Simulation summary

[HSE] Ca2YS3 in P-3m1, +3% uniaxial strain along [0001]: D(E) averaged from about 0.2 eV below to about 0.2 eV above E_F = 0.197 states/eV per atom, strain energy = 6.199 meV per atom, applied uniaxial stress (σ > 0 for tension) = 3.021 GPa
[GGA-PBEsol] LiF (lithium fluoride), (110) plane strained biaxially by -1.6%: volume per atom = 8 Å³/atom [measured: unstrained LiF (Fm-3m): volume 8.17 Å³/atom (diffraction)]
[r2SCAN+D3(BJ)-ATM] ordered Mg0.25Cd0.25Hg0.5Se in Pm: volume per atom = 28 Å³/atom
[GGA-PBEsol] intermetallic LaYAl2In2 in P-3m1: resistivity–mean free path product in the basal plane = 21.30 10⁻¹⁶ Ω m², ρλ figure of merit for c-axis transport = 12.59 10⁻¹⁶ Ω m², Hill-averaged Poisson ratio = 0.221, polycrystalline P-wave velocity = 4.710 km s⁻¹, polycrystalline shear wave velocity = 2.820 km s⁻¹, Debye temperature (elastic) = 323.1 K
[r²SCAN] BaPtTlSn2 in Imm2: D(E) averaged from about 0.2 eV below to about 0.2 eV above E_F = 0.425 states/eV per atom
[rMS-RPBEl] intermetallic Y4Ru3In in P4/mmm: calculated bandgap energy = 0.0 eV
[PET-OMat-S (machine-learned potential)] NiAs-type PtSn, (0001) plane strained biaxially by -0.75% (remark: without LO-TO splitting): ω_max(Γ) = 177 1/cm
[GGA-PBEsol] SrLaZn2Si2 (strontium lanthanum zinc silicide) in P-3m1: ρλ figure of merit for c-axis transport = 116.9 10⁻¹⁶ Ω m², Hill-averaged Poisson ratio = 0.207, polycrystalline P-wave velocity = 5.084 km s⁻¹, polycrystalline shear wave velocity = 3.090 km s⁻¹, Debye temperature (elastic) = 360.5 K
[GGA-PBEsol] Mo2NbSb in P42/mmc: softest optical mode frequency at q = 0 (negative if unstable) = 109.8 1/cm, phonon-limited basal-plane resistivity at room temperature = 18.00 μΩ·cm, phonon-induced electrical resistivity in the c direction at room temperature = 17.19 μΩ·cm, λ_e-ph = 0.485, mean free path of electrons at room temperature = 5.911 nm
[rVV10] NbW3S8 in R-3m: enthalpy of formation = -0.8 eV per atom
[LDA] BiPSe2I2 in Pm (remark: without LO-TO splitting): ω_max(Γ) = 306 1/cm
[GGA-PBEsol] AlPS2Se2 in P1: Debye temperature (elastic) = 243.8 K
[LDA] CdAlAsSe in R3m: volume per atom = 25 Å³/atom
[LDA] AgAuTe2 (silver gold telluride) in C2/m: volume per atom = 24 Å³/atom
[vdW-DF2] AuPS2 in Pm: calculated E_g (direct) = 0.659 eV
[GGA-PBEsol] intermetallic NiAgAl in Cmcm, in the NiCuAl lattice: D(E) averaged from about 0.2 eV below to about 0.2 eV above E_F = 0.267 states/eV per atom